First-principles data

Hf3ZrC2 in Pm, +2% uniaxial strain along [010] / WC / density of electronic states g(E) within roughly 0.2 eV on either side of the Fermi level 0.557 states/eV per atom
TlH2N in P21/m, +1.5% biaxial strain in the (001) plane / mBJ (remark: doubtful: a label or description may not fit the structure that was computed) / calculated smallest direct gap 1.990 eV
Mg3Pb3SSe5 in P3m1 / r²SCAN / average volume per atom 24.4 Å³/atom
Sr2CoBiO6 in I4/m / GGA-PBEsol / lattice constant a 5.582 Å / unit cell dimension c 8.173 Å / ρ_calc 7.031 g/cm³ / mean nearest-neighbour (NN) spacing 2.054 Å
IrSr2 in I4/mcm / PET-OMAD-S (machine-learned potential) (remark: without LO-TO splitting) / highest optical phonon frequency at Γ 149 1/cm
SnCd4SiO8 in P2/m, at 6 GPa / HSE06@PBE / calculated band gap 2.39 eV
CdLaPO in R-3m / HSE / calculated smallest direct gap 2.224 eV
Sr2SiO4 in I4/mmm / GLLB-SC / calculated band gap 7.81 eV
CoCa3O in Pm-3m / r2SCAN+rVV10 / density of electronic states g(E) within roughly 0.2 eV on either side of the Fermi level 0.482 states/eV per atom / electron spin polarization in an energy window around E_F -0.49 % / largest local magnetic moment (spin contribution) 1.757 μB
PtCu3 in Pm-3m / TM / density of electronic states g(E) within roughly 0.2 eV on either side of the Fermi level 0.475 states/eV per atom
Cr7Si in I4/mmm / r²SCAN / density of electronic states g(E) within roughly 0.2 eV on either side of the Fermi level 0.624 states/eV per atom
AlPtV in P63/mmc, spins ferromagnetic / GGA-PBEsol (remark: doubtful) / largest local magnetic moment (spin contribution) 0.134 μB
ZnAu4Hf in C2/m / r²SCAN / B_0 148 GPa
Zn3STe2 in P1 / HSE / ΔE vs. C222 order -6.382 meV atom⁻¹
AlScMgTe4 in I-4, -0.5% uniaxial strain along [110] / r²SCAN / average volume per atom 34.8 Å³/atom
2H-Si, +0.75% shear strain between [0001] and [1-100] / HSE / calculated band gap 0.95 eV; vs lab value: unstrained Si (4-layer polytype, P63/mmc): band gap 1.2 eV (optical transmission)
FeTe in Fm-3m / AM05 (remark: not the ground state) / calculated band gap 0.00 eV
BiAuSr in P-6m2 / r²SCAN / lattice constant a 4.810 Å / unit cell dimension c 4.591 Å / ρ_calc 8.910 g/cm³ / mean nearest-neighbour (NN) spacing 3.052 Å / min. NN distance for Au 2.777 Å
Ga4BN4As in R3m, at 1 GPa / rev-vdW-DF2 / average volume per atom 12.6 Å³/atom
Sn4AgAu2 in R-3m, on the lattice of Pt2AgSn4 / AM05 / density of electronic states g(E) within roughly 0.2 eV on either side of the Fermi level 0.386 states/eV per atom
CsRbLa2O4 in P-6m2, -1% uniaxial strain along [1-100] / HSE / average volume per atom 20.3 Å³/atom
AlCo3Rh3Ta in Amm2, +0.75% shear strain between [001] and [010] / TPSS / density of electronic states g(E) within roughly 0.2 eV on either side of the Fermi level 0.872 states/eV per atom
Al3Ga4As7 in P1 / GGA-PBEsol / calculated band gap 1.03 eV
PdPt3Te8 in R-3m / r2SCAN+D3(BJ) / ρ_calc 8.831 g/cm³ / mean nearest-neighbour (NN) spacing 2.683 Å / lattice constant a 7.932 Å / unit cell dimension c 17.73 Å / average distance from the Te site to its 3 nearest neighbors 2.686 Å